AgSn2Sb in No. 123 by LDA -> atomic volume 25 Å3/atom
NaBiTi2O6 (sodium bismuth titanate) in No. 146, -1.2% isotropic strain within the (0001) plane by r2SCAN -> atomic volume 12 Å3/atom
orthorhombic perovskite calcium titanate by PBEsol -> atomic volume 11 Å3/atom [measured: volume 11.18 Å³/atom (diffraction)]
gray arsenic, -2.4% isotropic strain within the (0001) plane by LDA (remark: doubtful: it relaxed to a cell whose proportions differ from the given one's by over 8%) -> atomic volume 20 Å3/atom [measured: unstrained As (R-3m): volume 21.33 Å³/atom (78 K, diffraction)]
V2SnS4Se2 in No. 156 by rev-vdW-DF2 -> atomic volume 19 Å3/atom
BeMg3SeTe3 in Amm2 by r2SCAN -> atomic volume 29 Å3/atom
CaPt2As in No. 122 by PBEsol -> atomic volume 25 Å3/atom
Ba2Pd3O5 in Cmmm, at 15 GPa by PBEsol -> atomic volume 14 Å3/atom
Ti5NbFe6 in No. 71 by PBEsol -> atomic volume 13 Å3/atom
Au5Ag4 in I4/mmm by PBEsol -> atomic volume 17 Å3/atom
SrHOCl in No. 186 by optB88-vdW -> atomic volume 18 Å3/atom
Cu10AlIn in No. 189 by MACE-MPA-0 (machine-learned potential) -> atomic volume 13 Å3/atom